Calculated properties

NiCuSi2 (Pmn21) was studied in PET-OMat-S (machine-learned potential) (remark: without LO-TO splitting), where its highest phonon wavenumber at q = 0 (without LO–TO splitting) equals 354 cm^-1. zinc-blende BeS (F-43m) was studied in PET-MAD-S 1.6 (machine-learned potential) (remark: without LO-TO splitting), where its highest phonon wavenumber at q = 0 (without LO–TO splitting) equals 569 cm^-1. Cd3H4O5 (P-3m1) was studied in MACE-MPA-0+D3(BJ) (machine-learned potential) (remark: without LO-TO splitting), where its highest phonon wavenumber at q = 0 (without LO–TO splitting) equals 3727 cm^-1. HgTe (P3221) was studied in PBE+D3 (remark: without LO-TO splitting), where its highest phonon wavenumber at q = 0 (without LO–TO splitting) equals 162 cm^-1. As measured, HgTe (zinc blende, F-43m) has a highest zone-centre phonon of 116 cm⁻¹ (film, 1.5 K, resonant Raman scattering).